Simulation summary

Q: What does BEEF-vdW give for dwornikite (NiSO₄·H₂O)?
A: The spin moment of Ni is 1.63 μB.

Q: What does HSE06 give for spinel Ni₃S₄?
A: The spin moment of Ni is 1.42 μB.

Task: estimate the rev-vdW-DF2 result for ilmenite NiO₃Ti (space group R-3).
Answer: spin moment of Ni 1.47 μB
Experiment gives it an ordered moment of 2.25 μB (powder, for Ni, neutron diffraction).

Q: What does r2SCAN+U give for kagome-staircase Ni₃O₈V₂?
A: The spin moment of Ni is 1.68 μB.
In the lab, it shows an ordered moment of 2.28 μB (single crystal, for Ni, 0.1 K, single-crystal neutron diffraction).

Q: What does HSE06+D3 give for C16 Zr2Ni (space group I4/mcm)?
A: The spin moment of Ni is 0.00 μB.

Q: What does BEEF-vdW give for Ni₅Pr (space group P6/mmm) (remark: 4f moments left out)?
A: The spin moment of Ni is 0.41 μB.

Q: What does vdW-DF-cx give for double perovskite Ba₂NiO₆W?
A: The spin moment of Ni is 1.54 μB.
Experimentally, it has an ordered moment of 2.3 μB (perovskite, for Ni, neutron diffraction).

Q: What does r2SCAN give for NiO (space group Fm-3m)?
A: The spin moment of Ni is 1.57 μB.
When it is measured, the ordered moment is 2 μB (for Ni, bulk).

Q: What does BLYP give for GaNi₂V (space group Fm-3m)?
A: The spin moment of Ni is 0.00 μB and the spin moment of V is 0.00 μB.

Q: What does B3LYP give for austenitic GaMnNi₂?
A: The spin moment of Ni is 0.75 μB and the spin moment of Mn is 3.98 μB.
In the lab, GaMnNi2 (Fm-3m) shows an ordered moment of 0.24 μB (L2_1, for Ni, extrapolated to 0 K by fit, polarised neutron scattering) and an ordered moment of 3.05 μB (for Mn, 220 K, powder neutron diffraction).

Task: estimate the BLYP result for cubic antiperovskite CMgNi₃.
Answer: spin moment of Ni 0.00 μB

Q: What does r2SCAN give for awaruite (FeNi₃)?
A: The spin moment of Ni is 0.82 μB.
In experiments on it, the ordered moment is 0.65 μB (for Ni, neutron diffraction).

Q: What does r2SCAN give for rutile-type F₂Ni?
A: The spin moment of Ni is 1.70 μB.
Measurements on it find an ordered moment of 2 μB (rutile, for Ni).

Q: What does BEEF-vdW give for 1T-NiTe₂?
A: The spin moment of Ni is 0.00 μB.

Task: estimate the vdW-DF2 result for Ni₃P (space group I-4).
Answer: spin moment of Ni 0.00 μB

Q: What does vdW-DF2 give for CaCu5-type LaNi₅ (space group P6/mmm)?
A: The spin moment of Ni is 0.37 μB.

Q: What does r2SCAN+rVV10 give for NiWO4 (space group P2/c)?
A: The spin moment of Ni is 1.63 μB.
In experiments on it, the ordered moment is 2.25 μB (for Ni, by neutron diffraction, on a single crystal).

Q: What does PBE0 give for monoclinic Ni₃Ta?
A: The spin moment of Ni is 0.00 μB.

Q: What does PBE+U give for NiO₄S (space group Cmcm)?
A: The spin moment of Ni is 1.75 μB.
When it is measured, the ordered moment is 2.1 μB (CrVO4 type, for Ni, neutron diffraction).

Task: estimate the r2SCAN+D3 result for B₂Nd₃Ni₁₃ (space group P6/mmm) (remark: 4f moments left out).
Answer: spin moment of Ni 0.48 μB

Q: What does r2SCAN+D3 give for Ba₃NiO₉Ta₂ (space group P-3m1)?
A: The spin moment of Ni is 1.69 μB.

Q: What does B3LYP give for CdCl2-type Cl₂Ni (space group R-3m) (remark: it relaxed far from the starting structure)?
A: The spin moment of Ni is 1.65 μB.
Measurements on it find an ordered moment of 2.11 μB (CdCl2 type, for Ni).

Q: What does vdW-DF2 give for transjordanite (Ni₂P)?
A: The spin moment of Ni is 0.00 μB.

Task: estimate the B3LYP result for pyrite-type NiS2 (space group Pa-3).
Answer: spin moment of Ni 1.48 μB
When NiS2 (Pa-3) is measured, the ordered moment is 1.2 μB (pyrite, for Ni, antiferromagnetic moment).